DFT results

We ran GW (G0W0@HSE06) on Sr2BiSbO6 (R-3) (at 8 GPa) and found that its calculated band gap is 3.97 eV. We ran PBEsol on trigonal KLiCdO₂ (P3m1, No. 156) and found that its calculated band gap is 1.24 eV. We ran vdW-DF-C09 on Cu3O (P-31m) (at 3 GPa) and found that its calculated band gap is 0.00 eV. When tetragonal TiPt₅P (P4/mmm, No. 123) is calculated with HISS, the calculated band gap is 0.00 eV. We ran HSE12s on LiYAl4 (P-3m1) and found that its calculated band gap is 0.00 eV. When trigonal Cd₂SnS₂Te (P3m1, No. 156) (on the lattice of Pb2SnS2Te) is calculated with HSE06, the calculated band gap is 0.50 eV. We ran HSE06 on tetragonal BaEu₃Zn₂ (P4mm, No. 99) and found that its calculated band gap is 0.00 eV. When Ta2CuAl (I4/mmm) is calculated with HSE06, the calculated band gap is 0.00 eV. When orthorhombic Hf₂ZrTiN₂ (Amm2, No. 38) is calculated with OFR2, the calculated band gap is 0.00 eV. We ran r²SCAN+D3(BJ) on HfSnS3Te (P3m1) and found that its calculated band gap is 0.00 eV. We ran GLLB-SC on 3R-MoSe2 (R3m) (-3% uniaxial strain along [11-20]) and found that its calculated band gap is 1.54 eV. Experimentally, MoSe2 (3-layer polytype, R3m) has an optical gap of 1.51 eV (nanostructure, 2 layers, photoluminescence). We ran LDA+SOC on B1 NaBr (+2% uniaxial strain along [110]) and found that its calculated band gap is 3.60 eV. In experiments on unstrained NaBr (NaCl structure, Fm-3m), the band gap is 7.5 eV.